Calculated properties

Q: What does PBEsol give for TaV2Ni6Hg3 in Cmmm?
A: The bulk modulus K is 170 GPa.

Q: What does MACE-MPA-0 (machine-learned potential) give for trigonal Mo3CoNi2Si3 in P3m1, no. 156?
A: The lowest zone-center optical phonon frequency (negative if imaginary) is 55.49 cm⁻¹.

Task: estimate the SG4 result for tetragonal YScSe in P4/nmm, no. 129.
Answer: enthalpy of formation -1.14 eV atom⁻¹

Q: What does PBEsol give for tetragonal CoNi5 in P4/mmm, no. 123 (+1.5% biaxial strain in the (001) plane, other dimensions held)?
A: The mean distance to the closest neighbouring atom is 2.462 Å, the shortest center-to-vertex distance in the Co coordination polyhedron is 2.462 Å and the first-shell Co bond distance (max.) is 2.479 Å.

Task: estimate the HSE06 result for orthorhombic Zr2Ti2Zn in Cmmm, no. 65.
Answer: mean atomic volume 19.2 A^3/atom

Task: estimate the MACE-MPA-0 (machine-learned potential) result for Y3Ni2Zn3 in P-62m.
Answer: G_H 26.70 GPa, Young's modulus (Voigt–Reuss–Hill average) 70.93 GPa, elastic stiffness constant C11 96.32 GPa, elastic stiffness constant C12 55.20 GPa, elastic stiffness constant C13 55.59 GPa and elastic stiffness constant C33 93.50 GPa

Q: What does r2SCAN+D3(BJ) give for tetragonal C5H5NO in P41212, no. 92 (at 2 GPa)?
A: The mean atomic volume is 8.1 A^3/atom.
When C5H5NO (P41212) at ambient pressure is measured, the volume is 8.82 Å³/atom (295 K, diffraction).

Task: estimate the PET-OMat-S (machine-learned potential) result for WMo in Fd-3m.
Answer: G_H 128.6 GPa, Young's modulus (Voigt–Reuss–Hill average) 333.1 GPa, elastic stiffness constant C11 472.0 GPa, elastic stiffness constant C12 170.7 GPa, elastic stiffness constant C44 115.7 GPa and VRH Poisson's ratio 0.295

Task: estimate the rigid-ion Morse (force field) result for monoclinic Sr2Ti3O8 in C2/m, no. 12.
Answer: lowest zone-center optical phonon frequency (negative if imaginary) 81.51 cm⁻¹

Q: What does PBEsol give for orthorhombic Zn2Cd3SSe4 in Imm2, no. 44?
A: The aggregate shear-wave velocity V_S is 1.929 km/s and the Debye temperature from elastic constants is 220.5 K.

Q: What does PET-OMat-S (machine-learned potential) give for orthorhombic Cu2ZnTiS2Se2 in Ama2, no. 40?
A: The bulk modulus K is 63 GPa.

Task: estimate the PBEsol result for tetragonal ZnZr4In5 in P4/mmm, no. 123.
Answer: N(E) within ~0.2 eV of E_F 0.586 states/eV per atom

Q: What does r2SCAN+rVV10 give for monoclinic GeInSbTe4 in Cm, no. 8 (on the lattice of GeBiSbTe4)?
A: The N(E) within ~0.4 eV of E_F is 0.238 states/eV per atom.

Q: What does r2SCAN+D4+SOC give for monoclinic Ag8Al3Ga3 in Pm, no. 6 (Pm order with 29% unlike pairs) (remark: doubtful: it includes the strain energy of another functional's geometry)?
A: The energy difference ΔE with respect to the Pm arrangement having 67% dissimilar-atom pairs is -2.829 meV/atom.

Q: What does r2SCAN give for cubic MoNi7 in Fm-3m, no. 225?
A: The lattice constant a is 7.082 Å, the density is 9.478 g/cm3, the mean distance to the closest neighbouring atom is 2.504 Å, the shortest center-to-vertex distance in the Mo coordination polyhedron is 2.504 Å and the first-shell Mo bond distance (max.) is 2.504 Å.

Task: estimate the WC result for Li3AcAs2 in P-3m1.
Answer: direction-averaged hole mass m_h (harmonic mean) 0.353 m0